Formula & Symmetry & System & Theory & Remark & Result & experimental value \\
\hline
AlGa₅N₆ & Cm, No. 8 & +0.8% (001) biaxial strain & PBEsol & - & cell volume per atom 11.3 A^3/atom & - \\
AuIrTi₆ & Pm3̄, No. 200 & - & PET-MAD-S 1.6 (machine-learned potential) & without LO-TO splitting & highest Γ-point phonon frequency 296 cm^-1 & - \\
Zn₃Cd₂MgSe₆ & P31m, No. 157 & +2.4% strain applied along the [11̄00] axis & HSE06@PBE & - & computed bandgap 2.11 eV & - \\
InGa2As3 & P63mc & - & HSE06+D3(BJ) & - & computed bandgap 0.39 eV & - \\
Mg2Zn3O5 & Imm2 & +2% uniaxial strain along [100] & rigid-ion Morse (force field) & - & cell volume per atom 11.9 A^3/atom & - \\
LaRbF₄ & R3̄m, No. 166 & - & r2SCAN & - & computed bandgap 7.41 eV & - \\
Al₃GaCdZnO₈ & R3m, No. 160 & -1.5% (0001) biaxial strain & MACE-MPA-0 (machine-learned potential) & - & cell volume per atom 10.3 A^3/atom & - \\
FeVO3 & R3c & - & AM05+U & - & largest atomic spin magnetic moment 4.242 μB & - \\
omega-phase Ti & - & - & PBEsol & - & ρ 4.851 g/cc; average nearest-neighbour interatomic distance 2.666 angstrom; unit cell dimension a 4.508 angstrom; mean radius of the first coordination shell around the titanium site 2.868 angstrom & a = 4.614, c = 2.832 Å (omega, polycrystal, metastable phase retained after 11 GPa shock, high purity, neutron diffraction); Ti (P63/mmc): density = 4.5 g/cm³ (wire) \\
Co₃Lu₂Si₅ & C2/c, No. 15 & - & PBE & - & unit cell dimension a 10.63 angstrom; unit-cell edge length b 11.33 angstrom; unit cell dimension c 5.428 angstrom; β (conventional cell) 118.4 degrees & - \\
Cd₂SeTe & R3m, No. 160 & using the Hg₂SeTe cell parameters & PBE & without LO-TO splitting & highest Γ-point phonon frequency 158 cm^-1 & - \\
Al₃Cu₃Ag₂ & C2/m, No. 12 & at a pressure of 4 GPa & r2SCAN & - & unit cell dimension a 9.288 angstrom; unit-cell edge length b 4.457 angstrom; unit cell dimension c 5.638 angstrom; ρ 7.321 g/cc; average nearest-neighbour interatomic distance 2.526 angstrom; distance from copper to the closest atom in its first coordination shell 2.481 angstrom & - \\
BP & - & ultrathin sheet & HSE06@PBE & - & VBM depth below vacuum 5.34 eV & - \\
AlAs & - & using the AlP cell parameters & PBE & - & ε∞ (isotropic average) 8.965; directionally averaged long-wavelength refractive index 2.994; refractive index difference ne − no 0.000 & unstrained AlAs (F-43m): refractive index = 3 (at 827 nm, at about 1.5 eV); unstrained AlAs (sphalerite, F-43m): electronic permittivity = 8.16 (extrapolated to high frequency) \\
FeAgC₂O₆ & R3̄, No. 148 & -1% strain applied along the [0001] axis & revPBE & not the ground state & total magnetic moment per atom 0.50 μB/atom & - \\
Ti₂CaBaO₆ & I4̄2m, No. 121 & - & MACE-MPA-0+D3(BJ) (machine-learned potential) & - & E_f -3.31 eV/atom & - \\
ZnPbO2 & P4mm & +0.8% uniaxial strain along [110] & rev-vdW-DF2 & - & strain energy per atom 0.534 meV atom⁻¹; uniaxial stress (tension positive) 1.345 GPa & - \\
zinc-blende GaN & F-43m & -1.5% uniaxial strain along [111] & GW (G0W0 from PBE) & - & computed direct gap Eg,dir 2.591 eV & unstrained GaN (zinc blende, F-43m): band gap = 3.28 eV (direct) \\
Cu2GaAlO4 & P-3m1 & +2% biaxial strain in the (0001) plane & PBEsol & - & cell volume per atom 10.9 A^3/atom & - \\
PtK₂F₆ & P3̄m1, No. 164 & - & r2SCAN & - & lowest zone-center optical phonon frequency (negative if imaginary) 52.49 cm^-1; ε∞ (isotropic average) 2.355; directionally averaged long-wavelength refractive index 1.535; refractive index difference ne − no -0.041 & refractive index = 1.528 (powder, at 589 nm, in the basal plane, grain immersion in white light) \\
CuSe & Fm3̄m, No. 225 & - & PBE & - & elastic constant C44 24.25 GPa; isotropic Poisson ratio (VRH) 0.327; aggregate compressional wave velocity VP 4.411 km/s; shear sound speed (polycrystalline) 2.239 km/s; Debye temperature (elastic) 289.0 K & - \\
WSe₂ & - & ultrathin sheet & PET-OMAD-S (machine-learned potential) & - & lowest zone-center optical phonon frequency (negative if imaginary) 168.2 cm^-1 & - \\
FePdAgIn & F-43m & at 4 GPa & PET-OMat-S (machine-learned potential) & - & cell volume per atom 16.2 A^3/atom & - \\
alpha′-InAg₃ & Pm3̄m, No. 221 & - & rSCAN & doubtful & N(E) within ~0.2 eV of EF 0.281 states/eV per atom & - \\
alpha-quartz-type CO₂ & - & - & PW91 & - & energy relative to the P6422 phase -159.1 meV atom⁻¹ & - \\
Ta3Nb3C2N & P3 & - & PBEsol & - & cell volume per atom 13.5 A^3/atom & - \\
BiInBa₂ & Amm2, No. 38 & strained +3.6% in shear between [100] and [001] & WC & - & N(E) within ~0.2 eV of EF 0.528 states/eV per atom; avg. Fermi velocity vF 3.657 10⁵ m/s; strain energy per atom 1.324 meV atom⁻¹; σ_shear 0.295 GPa & - \\
SnCd₅ & R32, No. 155 & +2% (0001) biaxial strain & LAK & - & N(E) within ~0.2 eV of EF 0.391 states/eV per atom & - \\
PtHfS₂Se₂ & - & ultrathin sheet & r2SCAN & doubtful & VBM depth below vacuum 5.73 eV & - \\
Cd₃PBi & Cmme, No. 67 & - & r2SCAN & doubtful & N(E) within ~0.2 eV of EF 0.286 states/eV per atom & - \\
B1 ZnO & - & +0.5% (001) biaxial strain & PBEsol & - & computed direct gap Eg,dir 2.164 eV & unstrained ZnO (wurtzite, P63mc): band gap = 3.44 eV (direct, low temperature) \\
Zn₃MgS₄ & Pm, No. 6 & -1.2% strain applied along the [010] axis & PBEsol & - & longest S–neighbour distance in the first coordination sphere 2.439 angstrom; mean transverse strain ε_trans 0.365 % & - \\